With r2SCAN+rVV10, we obtain for rhombohedral Sb2Te3 in R-3m (+0.8% uniaxial strain along [1-100]) an atomic volume of 33 Å³/atom. Experiment gives unstrained Sb2Te3 (R-3m) a volume of 31.24 Å³/atom (diffraction).
With GGA-PBEsol, we obtain for Sn5SiGe2 in Cm an atomic volume of 30 Å³/atom.
With PET-OMAD-S (machine-learned potential), we obtain for zinc-blende ZnTe ((111) plane strained biaxially by +0.75%) an atomic volume of 28 Å³/atom. As measured, unstrained ZnTe (F-43m) has a volume of 28.22 Å³/atom (diffraction).
With HSE06, we obtain for trigonal Ag2CuAl9 in P-3m1 an atomic volume of 16 Å³/atom.
With r2SCAN+rVV10, we obtain for cubic MgNi3S4 in P-43m an atomic volume of 17 Å³/atom.
With MS-PBEl, we obtain for trigonal TiSi5C6 in P3m1 an atomic volume of 11 Å³/atom.
Calculations on tetragonal Al6As5Sb in P-4m2 (external pressure of 2 GPa) with PET-OMAD-S (machine-learned potential) yield an atomic volume of 23 Å³/atom.
Calculations on monoclinic ZrSSe in P21/m ((100) plane strained biaxially by +0.75%) with PET-OMAD-S+D3(BJ) (machine-learned potential) yield an atomic volume of 22 Å³/atom.
Calculations on tetragonal Zr2AgAs4 in P-4m2 with r²SCAN yield an atomic volume of 20 Å³/atom.
Calculations on monoclinic Ag6AsPS8 in Pm (uniaxial [100] strain of -2.4%) with r²SCAN yield an atomic volume of 22 Å³/atom.
Calculations on 1T-PtSe2 with SCAN+rVV10 yield an atomic volume of 21 Å³/atom. As measured, it has a volume of 20.18 Å³/atom (diffraction).
With GGA-PBEsol, we obtain for trigonal KTlS in P3m1 an atomic volume of 31 Å³/atom.
Calculations on orthorhombic Sn2Si2CGe3 in Amm2 (external pressure of 8 GPa) with HSE12 yield an atomic volume of 20 Å³/atom.
Calculations on monoclinic Cd7S2Se2Te3 in C2/m with HSE06 yield an atomic volume of 24 Å³/atom.
Calculations on orthorhombic ordered Sn1.5Si1.5Pb in Amm2 (external pressure of 3 GPa) with r2SCAN+rVV10+SOC yield an atomic volume of 28 Å³/atom.
Calculations on Hf2VIrO8 in Cmm2 with r²SCAN yield an atomic volume of 11 Å³/atom.
With r2SCANh, we obtain for tetragonal MgHgGe2As4 in I-4 (uniaxial [001] strain of +1.2%) an atomic volume of 25 Å³/atom.
With GGA-PBEsol, we obtain for trigonal Ni2AuSn2 in P3m1 (external pressure of 3 GPa) an atomic volume of 16 Å³/atom.
Calculations on hexagonal ScTiN in P-6m2 with HSE12s yield an atomic volume of 14 Å³/atom.
With MACE-MPA-0 (machine-learned potential), we obtain for monoclinic SrMgTi2SnO8 in Cm an atomic volume of 13 Å³/atom.
Calculations on Zn2Si2P2SbAs in P1 with r²SCAN yield an atomic volume of 21 Å³/atom.
With vdW-DF-cx, we obtain for orthorhombic Nb2H in C222 an atomic volume of 13 Å³/atom.
Calculations on tetragonal ZrAgGa in I4mm with MACE-MPA-0 (machine-learned potential) yield an atomic volume of 18 Å³/atom.
Calculations on tetragonal Co2GeS4 in I-42m with r2SCAN0 (remark: doubtful: it relaxed to a cell whose proportions differ from the given one's by over 8%) yield an atomic volume of 21 Å³/atom.